When ScCu2O4 (I41/a) is calculated with MACE-MPA-0 (machine-learned potential), the volume is 10 Å³ per atom.
When Zn2HgCdSe4 (I-4, No. 82) is calculated with MACE-MPA-0+D3(BJ) (machine-learned potential), the formation energy per atom is -0.5 eV/atom.
When SbAlPAs (Cc, No. 9) is calculated with LDA, the formation energy per atom is -0.1 eV/atom.
When SnMnIn2S4 (I-42m, No. 121) is calculated with r2SCAN, the electron effective mass m* is 0.30 m_e.
When Sc3Si (P6_3/mmc, No. 194) is calculated with HSE06, the formation energy per atom is -0.4 eV/atom.
We ran PBEsol on Cu2AgI4 (P-42m, No. 111) and found that its volume is 31 Å³ per atom.
We ran PET-MAD-S 1.6 (machine-learned potential) on BaSrZn2SiSn (P3m1, No. 156) and found that its volume is 28 Å³ per atom.
We ran SevenNet-0+D3(BJ) (machine-learned potential) on In2MgGeO6 (R3, No. 146) and found that its c44 is 62.95 GPa, its Voigt-Reuss-Hill Poisson ratio ν_VRH is 0.297, its longitudinal sound speed in the polycrystalline material is 6.151 km/s, its shear sound speed (polycrystalline) is 3.303 km/s and its Debye temperature from elastic constants is 489.9 K.
When Pb5Sn3Rh4 (P-43m, No. 215) is calculated with HSE06, the calculated band gap is 0.0 eV.
When Ge2Nb2O7 (C2/m) is calculated with optPBE-vdW, the volume is 13 Å³ per atom.
We ran PBEsol on wurtzite CdS (P6_3mc, No. 186) and found that its volume is 25 Å³ per atom. Experimentally, it has a volume of 25.12 Å³/atom (diffraction).
We ran PBEsol on Sn8In2CaSr (C2/m, No. 12) and found that its density is 6.553 g/cm^3, its average nearest-neighbor distance is 3.088 Å, its lattice parameter along the a axis is 8.225 Å, its cell length b is 10.53 Å, its lattice constant c is 8.288 Å and its lattice parameter β (conventional cell) is 112.7 degrees.